Simulation summary

At the r²SCAN level, ScCuTe2 (P-421m, no. 113) shows a lattice parameter a of 6.635 Å, a cell parameter along the c axis of 4.574 Å, a calculated density of 5.997 g/cm³ and an average nearest-neighbour interatomic distance of 2.732 Å. According to PBEsol, RbInSe (P21/m) has a lattice parameter a of 4.061 Å, a lattice constant b of 5.354 Å, a cell parameter along the c axis of 9.308 Å, a calculated density of 4.695 g/cm³, an average nearest-neighbour interatomic distance of 2.976 Å and a mean nearest-neighbour (NN) distance of rubidium for a coordination number of 14 of 3.854 Å. According to r²SCAN, NbRh2Al3 (P4/mmm) (-1% biaxial strain in the (001) plane) has a lattice parameter a of 2.919 Å, a cell parameter along the c axis of 10.01 Å, a calculated density of 7.391 g/cm³, an average nearest-neighbour interatomic distance of 2.606 Å, a shortest Al–neighbor distance in the first coordination shell of 2.553 Å and a distance from Al to its farthest first-shell neighbor of 3.029 Å. At the HSE06 level, Ag2InGaTe4 (I-4, no. 82) shows a lattice parameter a of 6.454 Å, a cell parameter along the c axis of 12.50 Å, a calculated density of 5.811 g/cm³, an average nearest-neighbour interatomic distance of 2.706 Å, a shortest Ga–neighbor distance in the first coordination shell of 2.644 Å and a distance from Ga to its farthest first-shell neighbor of 2.644 Å. According to r2SCAN+D3(BJ), GeTe2 (P21/c, no. 14) (at 3 GPa) has a lattice parameter a of 6.763 Å, a lattice constant b of 8.005 Å, a cell parameter along the c axis of 6.794 Å, a calculated density of 6.248 g/cm³, an average nearest-neighbour interatomic distance of 2.597 Å and a shortest Ge–neighbor distance in the first coordination shell of 2.595 Å. According to r2SCAN+D3(BJ), ZrSnS2Se2 (Cm) has a lattice parameter a of 13.62 Å, a lattice constant b of 3.728 Å, a cell parameter along the c axis of 6.535 Å, a calculated density of 4.833 g/cm³, an average nearest-neighbour interatomic distance of 2.599 Å and a cell angle beta (conventional cell) of 116.5 degrees. According to HSE06, Au2S (Pn-3m, no. 224) (at 4 GPa) has a lattice parameter a of 5.217 Å, a calculated density of 9.962 g/cm³, an average nearest-neighbour interatomic distance of 2.259 Å, a shortest S–neighbor distance in the first coordination shell of 2.259 Å, a distance from S to its farthest first-shell neighbor of 2.259 Å and a ΔV/V of -4.817 %. As measured, Au2S (Cu2O type, Pn-3m) at ambient pressure has a = 5.02 Å (metastable compound). As measured, Au2S (cubic, Pn-3m) at ambient pressure has a density of 11 g/cm³ (298 K). According to r²SCAN, RbNaLi2S2 (P4mm, no. 99) has a lattice parameter a of 4.138 Å, a cell parameter along the c axis of 7.660 Å, a calculated density of 2.360 g/cm³ and an average nearest-neighbour interatomic distance of 2.659 Å. According to r²SCAN, Sr2GeO4 (Ama2, no. 40) (-1% biaxial strain in the (010) plane) has a lattice parameter a of 7.836 Å, a lattice constant b of 9.470 Å, a cell parameter along the c axis of 5.822 Å, a calculated density of 4.794 g/cm³, an average nearest-neighbour interatomic distance of 1.939 Å and a shortest O–neighbor distance in the first coordination shell of 1.755 Å. According to r2SCAN+rVV10, Ge3S5Te (P31m, no. 157) has a lattice parameter a of 6.056 Å, a cell parameter along the c axis of 6.086 Å, a calculated density of 4.345 g/cm³, an average nearest-neighbour interatomic distance of 2.419 Å and a mean nearest-neighbour (NN) distance of germanium for a coordination number of 6 of 2.475 Å. According to r²SCAN, BaMgAl (I4/mmm, no. 139) has a lattice parameter a of 4.870 Å, a cell parameter along the c axis of 16.21 Å, a calculated density of 3.259 g/cm³ and an average nearest-neighbour interatomic distance of 3.147 Å. At the r²SCAN level, Cs2PdF6 (P-3m1) (at 10 GPa) shows a lattice parameter a of 5.871 Å, a cell parameter along the c axis of 4.532 Å, a calculated density of 5.968 g/cm³, an average nearest-neighbour interatomic distance of 2.111 Å, a shortest F–neighbor distance in the first coordination shell of 1.904 Å and a distance from F to its farthest first-shell neighbor of 1.904 Å. At the r²SCAN level, MgSiO3 post-perovskite (Cmcm) (-2% uniaxial strain along [010]) shows a lattice parameter a of 2.687 Å, a lattice constant b of 8.898 Å, a cell parameter along the c axis of 6.680 Å, a calculated density of 4.175 g/cm³, an average nearest-neighbour interatomic distance of 1.839 Å and a shortest Mg–neighbor distance in the first coordination shell of 2.012 Å. Experiment gives unstrained MgSiO3 (enstatite, Pbca) a density of 3.2 g/cm³ (298 K). At the r²SCAN level, InAlN2 (P3m1) (at 2.5 GPa) shows a lattice parameter a of 3.292 Å, a cell parameter along the c axis of 5.435 Å, a calculated density of 5.530 g/cm³, an average nearest-neighbour interatomic distance of 1.942 Å, a shortest Al–neighbor distance in the first coordination shell of 1.851 Å and a distance from Al to its farthest first-shell neighbor of 1.976 Å. At the HSE06 level, ScAlO3 perovskite (Pnma) shows a lattice parameter a of 5.212 Å, a lattice constant b of 7.209 Å, a cell parameter along the c axis of 4.923 Å, a calculated density of 4.306 g/cm³, an average nearest-neighbour interatomic distance of 1.923 Å and a mean nearest-neighbour (NN) distance of aluminum for a coordination number of 6 of 1.899 Å. As measured, ScAlO3 (Pnma) has a = 5.232, b = 7.205, c = 4.937 Å (283 K, diffraction, on the paper's own axes) and a density of 4.28 g/cm³ (perovskite). At the HSE06 level, Sc2YAl2N5 (R3m, no. 160) (-1.5% biaxial strain in the (0001) plane) shows a lattice parameter a of 3.071 Å, a cell parameter along the c axis of 38.30 Å, a calculated density of 4.824 g/cm³, an average nearest-neighbour interatomic distance of 2.163 Å, a shortest Al–neighbor distance in the first coordination shell of 2.092 Å and a distance from Al to its farthest first-shell neighbor of 2.118 Å.